Lu3Sc5Se (P-62m)
functional: r2SCAN+SOC
remark: doubtful: it includes the strain energy of another functional's geometry
E_form: -0.41 eV atom⁻¹

BaCaMn2O6 (P-6m2, no. 187)
functional: DFT-PBE
E_form: -2.20 eV atom⁻¹

alpha-Si3N4
functional: PBE+D3
remark: doubtful: it includes the strain energy of another functional's geometry
E_form: -1.15 eV atom⁻¹
observed: formation enthalpy = -828.7 kJ/mol (powder, 298.15 K, fluorine combustion calorimetry)

In3Al3PAs5 (P3m1, no. 156)
functional: DFT-PBE
E_form: -0.34 eV atom⁻¹

Ni3PtSeTe3 (P3m1, no. 156)
functional: DFT-PBE
remark: doubtful: it includes the strain energy of another functional's geometry
E_form: -0.16 eV atom⁻¹

InGaAl2P3As (Amm2, no. 38), 100% unlike-species pairs, Amm2 ordering
functional: DFT-PBE
E_form: -0.44 eV atom⁻¹

NiCoPt6 (P4mm, no. 99)
functional: SevenNet-l3i5 (machine-learned potential)
remark: not the ground state
E_form: -0.07 eV atom⁻¹

Ga2Se2Te (R-3m)
functional: rVV10
E_form: -0.30 eV atom⁻¹

Al5P2As2Sb (I-4m2, no. 119)
functional: PW91
remark: doubtful: it includes the strain energy of another functional's geometry
E_form: -0.49 eV atom⁻¹

IrZrP2 (P4/nmm)
functional: DFT-PBE
E_form: -0.81 eV atom⁻¹

InGaAlSb3 (P3m1, no. 156)
functional: DFT-PBEsol
E_form: -0.08 eV atom⁻¹

Hf2TiSiO8 (I-4m2, no. 119)
functional: DFT-PBEsol
E_form: -3.31 eV atom⁻¹

ScBP2 (P-3m1, no. 164)
functional: r2SCAN+rVV10
E_form: -0.50 eV atom⁻¹

K2LaLuS4 (C2/m, no. 12)
functional: MACE-MPA-0 (machine-learned potential)
E_form: -1.89 eV atom⁻¹

ScNbO4 (Cmmm, no. 65)
functional: SevenNet-0 (machine-learned potential)
E_form: -3.00 eV atom⁻¹

LuAgPF (R3m, no. 160)
functional: DFT-PBE
E_form: -1.55 eV atom⁻¹

AgAu7O4 (P2/m, no. 10)
functional: DFT-PBE
remark: doubtful: it includes the strain energy of another functional's geometry
E_form: 0.14 eV atom⁻¹

BiTeCl (P63mc)
functional: rVV10
E_form: -0.68 eV atom⁻¹
observed: formation enthalpy = -165.2 kJ/mol (298 K, from decomposition vapour pressure data)

CoAl2Ni (Cm, no. 8)
functional: DFT-PBEsol
E_form: -0.51 eV atom⁻¹

VP2 (C2/m)
functional: SevenNet-0 (machine-learned potential)
E_form: -0.64 eV atom⁻¹

HfZr2O6 (P-3m1, no. 164)
functional: DFT-PBEsol
E_form: -3.48 eV atom⁻¹

Ru4GeSi (P-6m2, no. 187)
functional: DFT-r2SCAN
remark: doubtful: it includes the strain energy of another functional's geometry
E_form: -0.02 eV atom⁻¹

W3TaS5Se3 (P3m1, no. 156)
functional: rev-vdW-DF2
E_form: -0.85 eV atom⁻¹

InGa3S4 (P3m1, no. 156)
functional: PBE+D3(BJ)
E_form: -0.68 eV atom⁻¹

BaZnC2O6 (R-3m, no. 166)
functional: DFT-PBEsol
E_form: -1.90 eV atom⁻¹

In4PAs3 (Amm2, no. 38)
functional: DFT (LDA)
E_form: -0.21 eV atom⁻¹

MgZrS3 (P1, no. 1)
functional: DFT-PBEsol
remark: doubtful: it relaxed to a cell whose proportions differ from the given one's by over 8%
E_form: -1.43 eV atom⁻¹

Co2Ni2GeSi (P-6m2, no. 187)
functional: DFT-PBE
E_form: -0.30 eV atom⁻¹

Ag9In2Sn (P2/m, no. 10)
functional: DFT-r2SCAN
E_form: -0.01 eV atom⁻¹

FePd3 (Pmmm, no. 47)
functional: PET-OMat-S (machine-learned potential)
E_form: -0.09 eV atom⁻¹
observed: FePd3 (Pm-3m): formation enthalpy = -63.99 kJ/mol (high-temperature direct synthesis calorimetry)

cubic BaTiO3 (Pm-3m, no. 221)
functional: RPBE
E_form: -2.91 eV atom⁻¹
observed: BaTiO3 (P4mm): formation enthalpy = -1659.8 kJ/mol (298 K)

Na2BiSbO6 (R3)
functional: DFT-PBE
E_form: -1.41 eV atom⁻¹